rhombohedral CdZnSSe (No. 160) was studied in DFT (PBE), where its volume equals 24.7 Å³/atom.

Experiment gives unstrained La2C3 (I-43d) a volume of 17.14 Å³/atom (diffraction). Within DFT (PBE), cubic La2C3 (lanthanum sesquicarbide) (No. 220) (under uniaxial strain of -1.5% in the [111] direction) (remark: doubtful: the cells may differ in a second way, such as a distortion that only some of them made, so their differences needn't come from the stated change) is found to have a volume of 17.1 Å³/atom.

Within DFT (PBEsol), rhombohedral Mn2OSe (No. 166) (P = 5 GPa) is found to have a volume of 12.7 Å³/atom.

rhombohedral BaFe2HfO6 (No. 146) was studied in PET-OMat-S+D3(BJ) (machine-learned potential), where its volume equals 12.6 Å³/atom.

Experimentally, ZrN (Fm-3m) has a volume of 11.99 Å³/atom (diffraction). ZrN (F-43m) was studied in DFT-LDA, where its volume equals 14.7 Å³/atom.

cubic AlVRe2 (No. 216) (under uniaxial strain of +3% in the [001] direction) was studied in CHGNet 0.3.0 (machine-learned potential), where its volume equals 14.3 Å³/atom.

hexagonal PbZnTe2 (No. 187) (P = 1.5 GPa) was studied in PBE+D3(BJ), where its volume equals 33.9 Å³/atom.

In experiments on CuInS2 (I-42d), the volume is 21.04 Å³/atom (diffraction). chalcopyrite CuInS2 (I-42d) was studied in PBE+D3(BJ), where its volume equals 21.2 Å³/atom.

Within MACE-MPA-0+D3(BJ) (machine-learned potential), monoclinic HfPtSe4 (No. 10) ((100)-plane biaxial strain: +0.8%) is found to have a volume of 22.9 Å³/atom.

tetragonal NbAsO5 (niobium oxide arsenate) (No. 129) (under uniaxial strain of -2% in the [110] direction) was studied in MACE-MPA-0+D3(BJ) (machine-learned potential), where its volume equals 13.4 Å³/atom.

Experimentally, unstrained CdTe (F-43m) has a volume of 34.01 Å³/atom (diffraction). Within PW91, zinc-blende CdTe (F-43m) (-2% biaxial strain in the (001) plane) is found to have a volume of 36.1 Å³/atom.

Within MEAM (force field), tetragonal MnFeNi6 (No. 123) ((001)-plane biaxial strain: +1.6%) is found to have a volume of 11.4 Å³/atom.